First-principles data

Crystal	Space group	Theory	Result	expt.
Cr3KO8	P21/c, no. 14	r2SCAN+U	net magnetic moment 0.00 μB per atom	-
BiPbAlGaMgLi	Pm, no. 6	r2SCAN	theoretical band gap 0.00 eV	-
In5Ru2Mg3	Cmme, no. 67	r2SCAN	formation energy -0.15 eV per atom	-
LuTiO3	Pnma	r2SCAN+U	formation energy -3.56 eV per atom	-
SnBi2CaO8	P2, no. 3	r2SCAN	net magnetic moment 0.00 μB per atom	-
CaYF5	P21/c	r2SCAN+U	theoretical least direct gap 8.54 eV	-
Zr3Ca5Ge6SiTeO28	Pm, no. 6	r2SCAN	energy above competing phases 29 meV/atom	-
Ge2SeS	Pnma	HSE06	theoretical least direct gap 0.41 eV; theoretical band gap with spin-orbit coupling 0.38 eV	Ge2SeS (alloy, Pnma): smallest direct gap = 1.38 eV (polarised absorption and photoreflectance), band gap = 1.38 eV (polarised absorption and photoreflectance)